Calculated properties

At the MACE-MPA-0 (machine-learned potential) level, Nb6MoCu5 (Immm) (remark: doubtful: it relaxed to a cell whose proportions differ from the given one's by over 8%) shows a lowest zone-center optical phonon frequency (negative if imaginary) of -55.78 cm^-1.
At the PBEsol+DMFT level, WTi2S6 (C2/m) shows a long-time d-shell moment in the paramagnet (maximum over sites) of 0.077 μ_B, an instantaneous d-shell moment (maximum over sites) of 1.482 μ_B and a quasiparticle mass enhancement factor m*/mb of 1.045.
According to BEEF-vdW, Cr2B3 (Cmcm) (+1% uniaxial strain along [010], other dimensions held) has an electronic DOS in a window of about ±0.2 eV centered on the Fermi energy of 0.664 states/eV per atom, an E(ε) − E(0) of 1.323 meV atom⁻¹ and an applied uniaxial stress (σ > 0 for tension) of 5.840 GPa.
According to DFT (PBEsol), BaSrCaFeS6 (P4_2/mmc) has a calculated energy band gap of 0.00 eV.
According to DFT-LDA, CrAl3 (I4/mmm) (uniaxial strain ε = -2% along [001]) (remark: not the ground state) has a calculated energy band gap of 0.00 eV.
According to PBEsol+DMFT, Sc2TaFe (Imm2) has a long-time d-shell moment in the paramagnet (maximum over sites) of 0.199 μ_B, an instantaneous d-shell moment (maximum over sites) of 1.708 μ_B and a quasiparticle mass enhancement factor m*/mb of 1.116.
Experiment gives unstrained ZrS3 (P21/m) a hole mass of 0.87 m_e (along b, nano-ARPES). At the r2SCAN+rVV10 level, zirconium trisulfide (P2_1/m) (ε = -2.25% along [001], all other strain components zero) shows a hole conductivity effective mass (directional harmonic mean) of 0.716 m_e.
At the DFT (PBEsol) level, CoNi2Pd (P4/mmm) (-2% equibiaxial strain in (001)) shows a strain perpendicular to the (001) plane of 2.534 %.
According to rigid-ion Morse (force field), strontium aluminate (P2_1/m) has a lowest zone-center optical phonon frequency (negative if imaginary) of 122.1 cm^-1.
At the HSE06 hybrid DFT level, Ba2MgAgAl4 (C2/m) (uniaxial strain ε = -0.8% along [010]) shows a calculated energy band gap of 0.00 eV.
At the TM level, C14H8AuP6O2 (P-1) (pressure: 3 GPa) shows an electronic DOS in a window of about ±0.4 eV centered on the Fermi energy of 0.090 states/eV per atom.
At the r2SCAN meta-GGA level, CsCr5Se8 (C2/m) shows a highest spin magnetic moment among all atomic sites of 3.198 μ_B.
Measurements on ZrPd3 (P63/mmc) find a = 5.612, c = 9.235 Å. According to DFT (PBEsol), Ni3Ti-type ZrPd3 has a density ρ of 10.90 g cm⁻³, an average nearest-neighbor distance of 2.782 Å, an a of 5.605 Å, a lattice parameter c of 9.197 Å and a Zr-site bond length averaged over the 12 nearest neighbours of 2.812 Å.
At the SevenNet-l3i5 (machine-learned potential) level, Sr2LaTaO6 (R-3) (with the lattice vectors of Ca2LaTaO6) shows a single-crystal elastic constant C11 of 229.7 GPa, a single-crystal elastic constant C12 of 159.9 GPa, a single-crystal elastic constant C13 of 102.1 GPa, a single-crystal elastic constant C33 of 183.8 GPa and a single-crystal elastic constant C44 of -23.89 GPa.
At the HSE06 hybrid DFT level, W2GaC (R3m) shows an electronic DOS in a window of about ±0.2 eV centered on the Fermi energy of 0.454 states/eV per atom, a ⟨vF⟩ of 5.846 10⁵ m/s, a Hill shear modulus of 115.0 GPa, an isotropic Young's modulus in the Voigt–Reuss–Hill (VRH) scheme of 295.8 GPa, a single-crystal elastic constant C11 of 350.6 GPa and a single-crystal elastic constant C12 of 113.8 GPa.
At the MACE-MPA-0 (machine-learned potential) level, Hf5Bi4 (I4/m) shows a formation energy per atom of -0.18 eV/atom.